Computed values

1. AgAlSnTe4 in I-4: SOGGA11-X calculated minimum vertical band gap 3.127 eV
2. Ag₂POF₅ in Imm2: DFT-HSE06 calculated minimum vertical band gap 3.781 eV
3. CaMgPH in R-3m: TPSS calculated minimum vertical band gap 2.359 eV
4. MgMoO4 in P4/nbm: DFT-r2SCAN calculated minimum vertical band gap 2.423 eV [measured: MgMoO4 (C2/m): band gap 4.97 eV (single crystal, optical absorption edge)]
5. MgSnZn₄O₆ in P3: DFT-HSE06 calculated minimum vertical band gap 3.003 eV
6. Cs2La2TeSe3 in P3m1: DFT-HSE06 calculated minimum vertical band gap 2.853 eV, hole conductivity effective mass (directional harmonic mean) 0.681 m_e
7. K₄Na₂AsBi in P-6m2: DFT-HSE06 calculated minimum vertical band gap 0.437 eV, hole conductivity effective mass (directional harmonic mean) 0.379 m_e
8. NaCdF₃ in R3c, +2% uniaxial strain along [11-20]: DFT-PBEsol calculated minimum vertical band gap 3.352 eV
9. Cs₂ScCl₅ in P4/mmm: HSE12s calculated minimum vertical band gap 5.440 eV
10. CaBiPO₆ in P312: DFT-HSE06 calculated minimum vertical band gap 3.447 eV, hole conductivity effective mass (directional harmonic mean) 4.673 m_e
11. Mg₂AgO₆I in R3: DFT-HSE06 calculated minimum vertical band gap 2.397 eV, median optical transition energy E_med 11.38 eV
12. Kr in P6₃/mmc, at 1.5 GPa: DD-RSH-CAM calculated minimum vertical band gap 11.95 eV [measured: Kr (solid, Fm-3m) at ambient pressure: band gap 11.7 eV]
13. Ge₂Mg₂S₃Te in Cm: optB88-vdW calculated minimum vertical band gap 1.117 eV
14. BeCu₂GeTe₄ in I-4: ωB97X calculated minimum vertical band gap 5.154 eV
15. InAl₄As₄Sb in I-4m2, +2.4% biaxial strain in the (001) plane: MN15 calculated minimum vertical band gap 2.650 eV
16. montroydite (HgO) in Pnma, +1.5% uniaxial strain along [100], other dimensions held: r2SCAN+D3(BJ) calculated minimum vertical band gap 1.741 eV
17. Cs₄Ag₂PAs in Amm2, -1.6% biaxial strain in the (100) plane: DFT-HSE06 calculated minimum vertical band gap 1.643 eV, E_strained − E_unstrained 2.196 meV/atom, average in-plane normal stress (+ tensile, − compressive) -0.546 GPa
18. double perovskite LiLa₂TaO₆, +3.6% shear strain between [100] and [010]: DFT-PBEsol calculated minimum vertical band gap 3.965 eV
19. BeCuGaTe₃ in Cc: DD-r2SCANH calculated minimum vertical band gap 1.790 eV
20. Li10GeP2S12 in P42mc: PBEsol+D3(BJ) calculated minimum vertical band gap 2.120 eV
21. Cu₂MgGeSe₄ in I-4: B3PW91 calculated minimum vertical band gap 1.677 eV
22. Hf2SnSe6 in R-3: rMS-RPBEl calculated minimum vertical band gap 0.885 eV
23. Pb2Mg2SSe3 in P4mm: M06-SX calculated minimum vertical band gap 1.722 eV
24. C6H5NO2 in P-1, at 2 GPa: DFT (LDA) calculated minimum vertical band gap 3.127 eV